ordered Mg$_{0.5}$Zn$_{0.5}$Se in #166 was studied in r²SCAN+rVV10, where its mean electron mass equals 0.24 electron masses. titanium(II) hydride in #139 (keeping the ZrH$_{2}$ lattice) was studied in LAK, where its calculated band gap equals 0.00 eV. As measured, unstrained TiH2 (phase not stated) has a band gap of 0 eV (a metal, no gap). Within GGA-PBE, rock salt hafnium(IV) carbide in #225 is found to have a volume of 12.6 Å³ per atom. CdSnS2 in P-6m2 was studied in GGA-PBE, where its density of states within about 0.2 eV of the Fermi level equals 0.107 states/eV per atom. Within GGA-PBEsol, WMoN in #160 is found to have a lattice constant a of 2.873 Å, a lattice constant c of 14.90 Å, a density of 13.75 g/cm³ and a mean distance to the nearest neighbour of 2.139 Å. Within r²SCAN, TaWMo$_{2}$ in #216 is found to have an elastic constant C44 of 97.38 GPa, a Poisson's ratio (Hill average) of 0.311, a longitudinal speed of sound in a polycrystal of 5.438 km/s, a transverse speed of sound in a polycrystal of 2.850 km/s and an elastic Debye temperature of 375.2 K. YRu2Si2 in I4/mmm was studied in SevenNet-0 (machine-learned potential), where its energy of formation equals -0.93 eV per atom. Within PET-OMAD-S (machine-learned potential), rock salt lead monotelluride is found to have a longitudinal speed of sound in a polycrystal of 2.816 km/s, a transverse speed of sound in a polycrystal of 1.543 km/s and an elastic Debye temperature of 159.1 K. Measurements on it find a longitudinal speed of sound of 2900 m/s (NaCl type), a transverse speed of sound of 1600 m/s (NaCl type) and a Debye temperature of 135.2 K (rocksalt, powder X-ray diffraction). face-centered cubic titanium was studied in r²SCAN, where its bulk modulus equals 112 GPa. In experiments on Ti (P63/mmc), the bulk modulus is 105.1 GPa (300 K). Within GGA-PBEsol, cubic zinc monoselenide (+2.4% biaxial strain parallel to (001)) is found to have a density of 5.256 g/cm³, a mean distance to the nearest neighbour of 2.457 Å, a shortest distance from Se to its first shell of neighbours of 2.457 Å, a longest distance from Se to its first shell of neighbours of 2.457 Å and a strain normal to the (001) plane of -2.934 %. Experiment gives unstrained ZnSe (cubic, F-43m) a density of 5.3 g/cm³. cristobalite-type BAsO4 in I-4 was studied in GGA-PBEsol, where its bulk modulus equals 52 GPa. Experiment gives it a bulk modulus of 49 GPa (powder, high-pressure X-ray diffraction). Within r²SCAN, face-centered cubic platinum is found to have a volume of 15.3 Å³ per atom. In experiments on it, the volume is 15.09 Å³/atom (diffraction). Ba2N in R-3m (+1% biaxial strain in the (0001) plane) was studied in GGA-PBEsol, where its strain normal to the (0001) plane equals -0.327 %. Tl in P63/mmc (at 0.5 GPa) was studied in r²SCAN, where its volume equals 29.8 Å³ per atom. Experiment gives Tl (P63/mmc) at ambient pressure a volume of 28.04 Å³/atom (5 K, diffraction). Within MACE-MPA-0 (machine-learned potential), ScGaAl$_{2}$N$_{4}$ in #111 (+1.2% biaxial strain parallel to (001)) is found to have a volume of 12.0 Å³ per atom. LaSF in P4/nmm (-1.5% biaxial strain in the (001) plane) was studied in PBE0@PBE, where its calculated band gap equals 3.03 eV. When unstrained LaSF (P4/nmm) is measured, the band gap is 2.8 eV (optical absorption edge).